formula, space group, functional, remark, net magnetic moment μ [μ_B/atom], lab value
monoclinic Na₃Gd₂Ir₂O₈, "P2, no. 3", r²SCAN, -, 0.1, -
tetragonal TiMnFe₂Sb₂, "P4̄m2, no. 115", GGA-PBE, -, 0.2, -
ilmenite-type nickel(II) titanate, -, GGA-PBE, -, 0.0, "saturation moment per atom = 0.446 μB (in a saturating field, 1.5 K, pulsed-field magnetisation)"
rhombohedral TlNb₂MoF₆, "R3̄m, no. 166", r2SCAN+U, the magnetic order is undecided, 0.0, -
V2B3, Cmcm, r²SCAN, -, 0.0, -
monoclinic Cs₂Co₂O₅, "C2, no. 5", r2SCAN+U, -, 0.0, -
monoclinic GdW₃(CN)N₄, "Cm, no. 8", r²SCAN, -, 0.7, -
hexagonal Ti₅Ni₃, "P6₃/mcm, no. 193", r²SCAN, -, 0.0, -
tetragonal Rb₂Si₃Cl₁₄, "P4̄2m, no. 111", r2SCAN+rVV10, -, 0.0, -
hexagonal CsTcH₈, "P6̄2m, no. 189", r²SCAN, -, 0.0, -
orthorhombic NbPtIn, "Pnma, no. 62", r²SCAN, -, 0.0, -
monoclinic RbFeTi₂O₆, "P2/m, no. 10", r²SCAN, -, 0.0, -